Calculated properties

[r2SCAN] Pb₃P₄O₁₃ (space group P1, No. 1): bulk modulus = 59 GPa
[r2SCAN] Sr5Ce2O8 (space group Cmcm) (remark: the magnetic order is undecided): magnetic moment = 0.1 μB/atom
[r2SCAN] Be₃₁InPTe₃₁ (space group P1, No. 1): volume per atom = 23 Å³/atom
[HSE06 with spin-orbit coupling where it matters, averaged at 300 K, over all directions] GaAlP2 (space group Pna21), carriers: holes: average hole effective mass (HSE06) = 0.79 m_0
[r2SCAN] Gd₂Mo₃O₁₂ (space group P2₁3, No. 198) (remark: the magnetic order is undecided): maximum local magnetic moment = 6.86 μB, μ_0M_s = 0.00 T, E(lowest non-FM order) − E(FM) = 0.0 meV per magnetic atom
[r2SCAN] V6N5 (space group Cmmm): volume per atom = 9 Å³/atom
[r2SCAN] Pt₂Hf₈N₇ (space group R3m, No. 160): mass per unit volume = 14.67 g cm⁻³, energy above the convex hull of competing phases = 106 meV atom⁻¹, cohesive energy (E_coh) = 7.32 eV atom⁻¹, electronic density of states at the Fermi level N(E_F) = 0.28 per eV per atom
[r2SCAN] RuIr₃Te₈ (space group P-3m1, No. 164): magnetic moment = 0.0 μB/atom
[HSE06+D3] Na3LiBe4Sb4 (space group P-3m1): calculated direct band gap = 2.15 eV, calculated band gap including spin-orbit coupling = 0.58 eV, mass per unit volume = 4.23 g cm⁻³, energy above the convex hull of competing phases = 49 meV atom⁻¹
[a Pourbaix diagram (r²SCAN, with tabulated energies of ions and oxides)] MnFe4Co6Si (space group Immm), pH: 0: Gibbs free energy relative to the stable Pourbaix phases at 0.34 V and pH 0 = 1.91 eV atom⁻¹, atomic fraction lost to dissolution or gas evolution at pH 0 and 0.34 V (excluding O and H) = 100 %, volume ratio of oxygen-containing solid products to the parent phase at pH 0 and 0.34 V = 0.0
[PBEsol] Y₅Ge₄Te (space group Pmmn, No. 59): volume per atom = 23 Å³/atom
[r2SCAN] AlF₃ (space group P1, No. 1): mass per unit volume = 3.12 g cm⁻³, energy above the convex hull of competing phases = 43 meV atom⁻¹, cohesive energy (E_coh) = 5.38 eV atom⁻¹; vs experimental value: AlF3 (R-3c): density = 3.07 g/cm³ (288 to 298 K), cohesive energy = 5.35 eV per atom (heats of formation)
[r²SCAN+U] Ac₄Co₃MoO₁₂ (space group P2₁/c, No. 14): bulk modulus = 124 GPa
[r2SCAN] CaEu₄C₃P₂ (010) surface (space group Pnma, No. 62) (remark: on (010), N next to Eu, H to P): E_ads(dissociated NH₃, adjacent fragments, r2SCAN) = -1.08 eV
[r2SCAN] HfGe (100) surface (space group P2₁3, No. 198): energy of hydrogen adsorption with the regularized-restored SCAN (r²SCAN) functional = -0.18 eV
[r2SCAN] Mg₄Hg₂O₃ (0001) surface (space group P-3m1, No. 164): vacuum work function = 4.5 eV
[r2SCAN] Sn3GeO6 (space group R3): volume per atom = 17 Å³/atom
[r2SCAN] AcRhGe₃ (space group Pm-3n, No. 223): magnetic moment = 0.0 μB/atom
[r2SCAN] CeMn₂₆Co₂₇ (space group Pm-3m, No. 221): E_f = -0.1 eV atom⁻¹
[r2SCAN] AgAl₉P₄Se₈ (space group C2, No. 5): E_f = -0.9 eV atom⁻¹
[r2SCAN] Zr4Pd3CuPb4 (space group P-43m): bulk modulus = 115 GPa
[r2SCAN] Al₂O₃ (space group C2/c, No. 15): energy above the convex hull of competing phases = 32 meV atom⁻¹
[r2SCAN] orthorhombic BeSiN₂ (100) surface (space group Pna2₁, No. 33): ionization potential = 5.9 eV
[r²SCAN+rVV10] Li₂ZnSe₂ (102) surface (space group P4₂/nmc, No. 137): surface energy = 0.3 J/m^2